First-principles data

formula  space group  system  experimental value  method  remark  result
orthorhombic Ti5Cu  Cmmm, No. 65  -  -  MACE-MPA-0 (machine-learned potential)  doubtful: it relaxed to a cell whose proportions differ from the given one's by over 8%  E_f 0.0 eV per atom
cubic VMnFeSn  F-43m, No. 216  -  -  HSE06  -  polycrystalline shear modulus in the Voigt-Reuss-Hill approximation 139.5 GPa; polycrystalline Young's modulus (Hill) 348.4 GPa; C11 412.2 GPa; C12 140.4 GPa; C44 142.0 GPa; Poisson's ratio (Hill) 0.249
SrHfV2O8  C2/m  +0.75% uniaxial strain along [001]  -  PET-OMat-S (machine-learned potential)  -  mean atomic volume 16 Å3/atom
orthorhombic ordered MgS0.2Te0.8  Imm2, No. 44  -  -  PBEsol  -  lowest zone-centre optic mode frequency (negative when imaginary) 37.57 cm-1; mean high-frequency relative permittivity 5.456; static refractive index n(0) averaged over directions 2.336
orthorhombic ordered Rb0.6K0.4I  Immm, No. 71  -  -  r2SCAN  -  mean high-frequency relative permittivity 2.781; static refractive index n(0) averaged over directions 1.668
monoclinic LiZrAsO5  C2/c, No. 15  -  -  r2SCAN  -  ρ_calc 3.918 g/cm³; average nearest-neighbor distance ⟨d_NN⟩ 1.774 Å; unit-cell edge length a 7.827 Å; cell parameter along the b axis 8.227 Å; unit-cell edge length c 7.616 Å; angle between the a and c axes of the conventional cell 119.0 deg
CaLaAgSeTe2  Cmcm  -  -  HISS+SOC  -  computed band-gap energy 1.6 eV
tetragonal Be4CdTe5  I-4m2, No. 119  -  -  PBEsol  -  B_0 56 GPa
tetragonal GeSe (germanium monoselenide)  I4/mmm, No. 139  at a pressure of 2 GPa  -  r²SCAN+rVV10  -  lowest zone-centre optic mode frequency (negative when imaginary) -86.14 cm-1
monoclinic Cs2RbK3At6  Cm, No. 8  -  -  PET-MAD-S 1.6 (machine-learned potential)  -  B_0 8 GPa
wurtzite gallium(III) phosphide  P6_3mc, No. 186  uniaxial [11-20] strain of +1.6%  GaP (P63mc): a = 3.839, c = 6.34 Å (nanostructure, powder X-ray diffraction); unstrained GaP (cubic -43m, F-43m): density 4130 kg/m³  r2SCAN  -  unit-cell edge length a 3.842 Å; unit-cell edge length c 6.322 Å; ρ_calc 4.096 g/cm³; average nearest-neighbor distance ⟨d_NN⟩ 2.358 Å; shortest P nearest-neighbour distance 2.358 Å; longest P bond length in the first coordination shell 2.370 Å
tetragonal SrPbCl4  P4/mmm, No. 123  -  -  optB88-vdW  -  elastic-constant Debye temperature T_D 187.7 K
tetragonal CuPS3  P4_2/mnm, No. 136  at a pressure of 2 GPa  CuPS3 (P42/mnm) at ambient pressure: band gap 2.2 eV (298 K, UV-vis diffuse reflectance)  DD-RSH-CAM  -  computed direct band gap 2.829 eV
trigonal LaInGe  P3m1, No. 156  -  -  r2SCAN  -  ρ_calc 6.625 g/cm³; average nearest-neighbor distance ⟨d_NN⟩ 2.858 Å; unit-cell edge length a 4.429 Å; unit-cell edge length c 4.815 Å; average distance from the La site to its 12 nearest neighbors 3.532 Å
orthorhombic YMoN3  Pmc2_1, No. 26  -  -  r2SCAN  -  direction-averaged hole mass m_h (harmonic mean) 1.138 m_e
rhombohedral CdAlPSe  R3m, No. 160  -  -  mBJ  -  direction-averaged hole mass m_h (harmonic mean) 0.459 m_e
orthorhombic SrCaCdAsSb  Cmc2_1, No. 36  uniaxial [100] strain of -1%  -  MS0  -  mean atomic volume 30 Å3/atom
Zr6Cr3Ir2Au  Cmmm  -  -  r2SCAN  -  E_f -0.3 eV per atom
Bi4As2S3  P-3m1  -  -  r²SCAN+rVV10  -  E_f -0.2 eV per atom
monoclinic LiSeSbS  Pm, No. 6  keeping the LiSeAsS lattice  -  vdW-DF2  -  density of electronic states g(E) within roughly 0.2 eV on either side of the Fermi level 0.016 states/eV per atom
tetragonal GeSi5  I-4m2, No. 119  uniaxial [001] strain of -0.8%  -  Tersoff (force field)  -  mean atomic volume 20 Å3/atom
orthorhombic LaAg4Zn  Cmmm, No. 65  -  -  LDA  -  mean atomic volume 19 Å3/atom
monoclinic SrZrSi2O7  C2, No. 5  -  -  r2SCAN  -  lowest zone-centre optic mode frequency (negative when imaginary) 56.53 cm-1; mean high-frequency relative permittivity 3.188; static refractive index n(0) averaged over directions 1.786
rhombohedral Y2In2GaN5  R-3m, No. 166  -  -  HISS  -  elastic-constant Debye temperature T_D 453.5 K